First-principles data

| Compound | Space group | Functional | Compression modulus [GPa] | experiment |
|---|---|---|---|---|
| HfVO5 | P2/c | r2SCAN+U | 39 | - |
| MnP-type NiSi | Pnma | r2SCAN | 181 | bulk modulus 165 GPa (powder, 300 K, synchrotron X-ray diffraction in a diamond anvil cell) |